Computed values

Task: estimate the DFT-r2SCAN result for Zn(BF4)F (#15).
Answer: band gap pressure coefficient -9.2 meV/GPa, computed volume deformation potential of the band gap aV 0.23 eV, computed change in the smallest direct energy gap per unit volumetric strain 0.23 eV and bulk modulus 25.4 GPa

Task: estimate the r2SCAN+rVV10 result for CuGaI4 (#82).
Answer: band gap pressure coefficient -143 meV/GPa, computed volume deformation potential of the band gap aV 2.01 eV, computed change in the smallest direct energy gap per unit volumetric strain 0.83 eV and bulk modulus 14.0 GPa

Task: estimate the r2SCAN+rVV10 result for GeNF (Cmc21).
Answer: band gap pressure coefficient 23.3 meV/GPa, computed volume deformation potential of the band gap aV -1.13 eV, computed change in the smallest direct energy gap per unit volumetric strain -2.13 eV and bulk modulus 48.5 GPa

Task: estimate the DFT-r2SCAN result for LaMg3P3 (R-3).
Answer: band gap pressure coefficient -13.8 meV/GPa, computed volume deformation potential of the band gap aV 0.86 eV, computed change in the smallest direct energy gap per unit volumetric strain 0.23 eV and bulk modulus 62.4 GPa

Task: estimate the DFT-r2SCAN result for scheelite-type samarium vanadate (remark: 4f levels left out).
Answer: band gap pressure coefficient 4.2 meV/GPa, computed volume deformation potential of the band gap aV -0.64 eV, computed change in the smallest direct energy gap per unit volumetric strain -0.94 eV and bulk modulus 152 GPa
Experiment gives it a bulk modulus of 133 GPa (powder, high-pressure XRD in methanol-ethanol-water).

Q: What does r2SCAN+rVV10 give for Zn3InAlSe6 (#146)?
A: The band gap pressure coefficient is 53.8 meV/GPa, the computed volume deformation potential of the band gap aV is -2.54 eV, the computed change in the smallest direct energy gap per unit volumetric strain is -2.54 eV and the bulk modulus is 47.2 GPa.

Q: What does DFT-r2SCAN give for AgCu2TaS4 (#121)?
A: The band gap pressure coefficient is -10.1 meV/GPa, the computed volume deformation potential of the band gap aV is 0.76 eV, the computed change in the smallest direct energy gap per unit volumetric strain is 0.07 eV and the bulk modulus is 75.5 GPa.

Q: What does DFT-r2SCAN give for yttrium niobate (#12)?
A: The band gap pressure coefficient is 12.5 meV/GPa, the computed volume deformation potential of the band gap aV is -1.84 eV and the bulk modulus is 147 GPa.

Task: estimate the DFT-r2SCAN result for Ag2Cr2SiS6 (#12).
Answer: band gap pressure coefficient -124 meV/GPa, computed volume deformation potential of the band gap aV 3.63 eV, computed change in the smallest direct energy gap per unit volumetric strain 4.02 eV, fractional change in magnetic moment per fractional change in volume 0.10 and bulk modulus 29.3 GPa

Q: What does r2SCAN+rVV10 give for Sr3SnSe4 (P4/mmm)?
A: The band gap pressure coefficient is -49.8 meV/GPa, the computed volume deformation potential of the band gap aV is 2.42 eV, the computed change in the smallest direct energy gap per unit volumetric strain is 2.37 eV and the bulk modulus is 48.6 GPa.

Task: estimate the r2SCAN+rVV10 result for Ba(SCN)Cl·H2O (Pnma).
Answer: band gap pressure coefficient -18.9 meV/GPa, computed volume deformation potential of the band gap aV 0.53 eV and bulk modulus 28.2 GPa

Task: estimate the DFT-r2SCAN result for Ba2ZrSnO6 (Fm-3m).
Answer: band gap pressure coefficient 75.8 meV/GPa, computed volume deformation potential of the band gap aV -12.3 eV, computed change in the smallest direct energy gap per unit volumetric strain -12.3 eV and bulk modulus 162 GPa